We ran DFT-LDA on alpha-CsPbI3 [Pm-3m] (at 2 GPa) (remark: without LO-TO splitting) and found that its highest Γ-point phonon frequency is 131 cm^-1. When Pb3Si2C3 [P3m1] is calculated with rev-vdW-DF2, the theoretical density is 8.314 g/cm³, the nearest-neighbor distance averaged over all atoms is 2.054 Å, the a-axis length is 3.265 Å, the cell parameter along the c axis is 15.45 Å and the mean distance between the Pb site and its first-shell neighbors is 2.462 Å. When Ba2LaAg5S6 [C2/m] is calculated with GGA-PBEsol, the shortest Ag–neighbor distance in the first coordination shell is 2.379 Å and the distance from silver to the furthest atom in its first coordination sphere is 2.927 Å. We ran HSE06@PBE on a 2D sheet of Sb₂Te₂Se (in-plane strain: +2%, biaxial) and found that its computed E_g (direct) is 1.280 eV. When PbSbS₂Br [C2/m, monoclinic] (+2% [100] uniaxial strain, lateral dimensions fixed) is calculated with SevenNet-l3i5 (machine-learned potential), the energy relative to the unstrained structure is 1.337 meV per atom and the σ (uniaxial, tension positive) is 0.686 GPa. When LaRu2Cd2B [P4/mmm] (+4.5% biaxial strain in the (001) plane, other dimensions held) is calculated with GGA-PBEsol, the density of electronic states g(E) within roughly 0.2 eV on either side of the Fermi level is 0.627 states/eV per atom, the energy relative to the unstrained structure is 66.10 meV per atom and the average in-plane stress (σ_xx + σ_yy)/2 (tensile > 0) is 11.79 GPa. When ordered Sc₀.₅Ga₀.₅N [R3̄m, rhombohedral] (-0.5% isotropic strain within the (101̄0) plane) is calculated with optB88-vdW, the average volume per atom is 10.6 Å³ per atom. We ran GGA-PBE on SmMn₄Ge₂ [Pnnm, orthorhombic] and found that its ΔH_f is -0.27 eV per atom. When ScYN₂ [P4/mmm, tetragonal] is calculated with GGA-PBE, the elastic stiffness constant C44 is 138.7 GPa, the Poisson's ratio ν_H in the Hill approximation is 0.198, the longitudinal sound speed in the polycrystalline material is 8.333 km/s, the transverse acoustic velocity v_T in polycrystalline form is 5.113 km/s and the Debye characteristic temperature from elastic data is 710.6 K. When Cd₈S₄Se₃Te [Pm, monoclinic] (+2% uniaxial strain parallel to [001]) is calculated with Stillinger-Weber (force field), the average volume per atom is 27.2 Å³ per atom. When LaAlGa₂O₆ [R3, rhombohedral] (in the unit cell of InAlGa₂O₆) is calculated with HSE, the computed E_g (direct) is 5.456 eV. We ran GGA-PBEsol on LiBiO3 [R-3c] (-3% biaxial strain in the (0001) plane) and found that its average electron effective mass is 0.57 m₀. When Ba3GeO5 [I4/mcm] is calculated with DFT-LDA, the ΔH_f is -2.83 eV per atom. When CaCl2-type calcium bromide is calculated with GGA-PBEsol, the Debye characteristic temperature from elastic data is 181.2 K. When Pb₃HgSTe₃ [P3m1, trigonal] is calculated with DFT-LDA (remark: doubtful), the density of electronic states g(E) within roughly 0.2 eV on either side of the Fermi level is 0.199 states/eV per atom. When Cd3SiO [Pm-3m] is calculated with GGA-PBEsol, the ΔH_f is 0.05 eV per atom. We ran rVV10 on SbBN₂ [C2/m, monoclinic] (ε_biax = +2.4% in the (100) plane, all other strains zero) (remark: doubtful: the gap is so narrow that the bands may be inverted) and found that its average electron effective mass is 0.54 m₀. When a 2D sheet of chromium sulfide bromide is calculated with HSE, the IP is 6.83 eV. When osbornite (titanium nitride) (-1.5% isotropic strain within the (110) plane) is calculated with MEAM (force field), the average volume per atom is 9.4 Å³ per atom. Measurements on unstrained TiN (Fm-3m) find a volume of 9.49 Å³/atom (diffraction). We ran PBEsol+D3(BJ) on MgSnO₂ [P4mm, tetragonal] (remark: doubtful: it includes the strain energy of another functional's geometry) and found that its ΔH_f is -1.81 eV per atom. When Pb₂FeSnO₆ [P4/mmm, tetragonal] is calculated with DFT-LDA (remark: doubtful: it includes the strain energy of another functional's geometry), the ΔH_f is -1.63 eV per atom. When YGaAl₄N₆ [Cm, monoclinic] (+3% isotropic strain within the (100) plane) is calculated with GGA-PBEsol, the a-axis length is 11.55 Å, the unit-cell parameter b is 3.322 Å, the cell parameter along the c axis is 7.836 Å, the theoretical density is 4.024 g/cm³, the nearest-neighbor distance averaged over all atoms is 1.931 Å and the shortest Ga–neighbor distance in the first coordination shell is 1.912 Å. When ordered Ga₀.₂₅Al₀.₇₅N [P4̄3m, cubic] is calculated with HSE06@PBE, the computed energy gap is 4.68 eV. Experimentally, Ga0.25Al0.75N (alloy, wurtzite, P63mc) has a band gap of 5.25 eV (film, 300 K, deep-UV photoluminescence). We ran PET-OMat-S+D3(BJ) (machine-learned potential) on beta-tridymite SiO2 [P63/mmc] (+2.4% biaxial strain in the (0001) plane) and found that its energy relative to the unstrained structure is 16.80 meV per atom and its average in-plane stress (σ_xx + σ_yy)/2 (tensile > 0) is 6.419 GPa.